Calculated properties

| crystal | space group | system | observed | theory | remark | result |
|---|---|---|---|---|---|---|
| WRe7 | Pmmm | - | - | PBEsol | - | lattice parameter a 2.754 angstrom; unit-cell parameter b 5.509 angstrom; c lattice constant 7.791 angstrom; volumetric mass density 20.90 g cm⁻³; avg. NN distance rNN 2.730 angstrom; shortest W–neighbor distance in the first coordination shell 2.754 angstrom |
| trigonal BiInAuNi3 | No. 156 | - | - | PET-OMat-S (machine-learned potential) | - | bulk modulus K 116 GPa |
| orthorhombic NiPtFe | No. 44 | - | - | EAM (force field) | - | lowest zone-center optical phonon frequency (negative if imaginary) 110.1 1/cm |
| tetragonal ZnAgLuPr | No. 99 | - | - | SevenNet-l3i5 (machine-learned potential) | - | cell volume per atom 24 Å³/atom |
| PtO2 | P63mc | -3% uniaxial strain along [1-100] | - | PET-OMat-S+D3(BJ) (machine-learned potential) | - | cell volume per atom 12 Å³/atom |
| hexagonal GaInSc2O6 | No. 187 | - | - | PBEsol | - | calculated Eg (direct) 2.629 eV |
| titanium(IV) oxide(B) | No. 12 | (010) plane strained biaxially by +2.4%, remaining dimensions unchanged | unstrained TiO2 (anatase, I41/amd): electron mass 1 m_e (approximate) | GFN1-xTB (tight binding) | doubtful | effective mass of electrons 2.72 m₀ |
| monoclinic V2Rb4O7 | No. 12 | - | - | PBE+U | - | formation energy -2.4 eV atom⁻¹ |
| NbVO5 | Cm | -1.5% biaxial strain in the (001) plane | - | PBEsol | - | longest center-to-vertex distance in the O coordination polyhedron 2.160 angstrom |
| monoclinic NaSb2 | No. 12 | - | - | LDA | - | density of states within about 0.2 eV of the Fermi energy 0.195 states/eV per atom |
| orthorhombic InZn5Eu2 | No. 63 | - | - | PBE+U | - | formation energy -0.3 eV atom⁻¹ |
| orthorhombic Ti3W4Ta | No. 65 | - | - | EAM (force field) | without LO-TO splitting | highest phonon wavenumber at q = 0 (without LO–TO splitting) 272 1/cm |
| tetradymite-type Sb2SeTe2 | - | ε_biax = +1.5% in the (0001) plane | - | PBE+D3(BJ) | - | E_strained − E_unstrained 3.111 meV per atom; mean in-plane stress σ∥ (positive = tensile) 1.117 GPa |
| cubic SnTiCa2O6 | No. 225 | - | - | PBEsol | doubtful | effective mass of electrons 2.08 m₀ |
| awaruite (FeNi3) | - | - | ordered moment 2.97 μB (Cu3Au type, for Fe, ordered, neutron diffraction) | LAK | - | density of states within about 0.2 eV of the Fermi energy 0.501 states/eV per atom; mean Fermi speed 4.222 10⁵ m/s; spin polarisation in the vicinity of the Fermi level -50.64 %; largest atomic spin magnetic moment 3.284 Bohr magnetons |
| tetragonal Bi2GaIn | No. 115 | - | - | PBEsol | - | mean Fermi speed 6.338 10⁵ m/s |
| tetragonal ZnCoPb2S4 | No. 123 | - | - | PBEsol | doubtful | largest atomic spin magnetic moment 1.303 Bohr magnetons |
| orthorhombic SnTiPbBaO6 | No. 40 | - | - | SevenNet-l3i5 (machine-learned potential) | - | Hill-averaged shear modulus GH 31.28 GPa; VRH-averaged elastic modulus E 77.49 GPa; ω_max(Γ) of the simulation cell 777.1 1/cm; relative energy vs. Imm2 ordering 1.573 meV per atom; polycrystalline Poisson's ratio ν (Hill average) 0.239; polycrystalline longitudinal elastic wave velocity vl 3.762 km s⁻¹ |
| Sc2Al | P63/mmc | - | - | AM05 | - | density of states within about 0.2 eV of the Fermi energy 1.222 states/eV per atom |
| tetragonal Ru2CaSrO6 | No. 123 | - | - | PBE | - | lattice parameter a 5.585 angstrom; c lattice constant 3.942 angstrom; volumetric mass density 5.750 g cm⁻³; avg. NN distance rNN 2.134 angstrom |
| trigonal lithium hexafluoromanganate(IV) | No. 164 | ε_biax = +1% in the (0001) plane | unstrained Li2MnF6 (P-3m1): volume 10.44 Å³/atom (diffraction) | MACE-MPA-0 (machine-learned potential) | - | cell volume per atom 11 Å³/atom |
| hcp copper | - | - | - | PBEsol | - | single-crystal elastic constant C13 103.7 GPa; single-crystal elastic constant C33 299.6 GPa; single-crystal elastic constant C44 49.53 GPa |
| monoclinic VHfN2F2 | No. 6 | [100]–[010] shear strain: +1.5% | - | RPBE | - | magnetic moment 0.2 μB/atom |
| Sc4C2TeSe | R3m | - | - | PET-OMAD-S (machine-learned potential) | - | cell volume per atom 22 Å³/atom |
| rhombohedral NbTaLi2O6 | No. 148 | - | - | PBEsol | doubtful: it includes the strain energy of another functional's geometry | formation energy -2.7 eV atom⁻¹ |
| tetragonal VZnBaO4 | No. 107 | - | - | CHGNet 0.3.0 (machine-learned potential) | without LO-TO splitting | highest phonon wavenumber at q = 0 (without LO–TO splitting) 690 1/cm |
| rhombohedral copper chromium disulfide | No. 160 | ε_biax = +1% in the (0001) plane | - | r2SCAN | - | lowest zone-center optical phonon frequency (negative if imaginary) 82.32 1/cm |
| rhombohedral iron dichloride | No. 166 | - | density 3.16 g/cm³ (hexagonal, 298 K), a = 3.593, c = 17.58 Å (lawrencite, rhombohedral) | rev-vdW-DF2 | - | volumetric mass density 3.439 g cm⁻³; avg. NN distance rNN 2.450 angstrom; lattice parameter a 3.473 angstrom; c lattice constant 17.57 angstrom; average of the 4 shortest interatomic distances from the Fe site 2.450 angstrom |
| monoclinic Sc2GeSiO7 | No. 8 | - | - | MACE-MPA-0+D3(BJ) (machine-learned potential) | without LO-TO splitting | highest phonon wavenumber at q = 0 (without LO–TO splitting) 1028 1/cm |
| orthorhombic GaNi2As | No. 31 | - | - | PBE | - | lattice parameter a 3.473 angstrom; unit-cell parameter b 5.450 angstrom; c lattice constant 5.846 angstrom; volumetric mass density 7.864 g cm⁻³; avg. NN distance rNN 2.368 angstrom; shortest Ni–neighbor distance in the first coordination shell 2.332 angstrom |
| trigonal AlSc2Y3N6 | No. 156 | ε_biax = -3% in the (0001) plane | - | PBEsol | doubtful: the gap is so narrow that the bands may be crossed or inverted | calculated Eg (direct) 0.659 eV |
| InGaAl4As6 | P3m1 | - | - | PET-OMat-S (machine-learned potential) | - | lowest zone-center optical phonon frequency (negative if imaginary) 34.87 1/cm |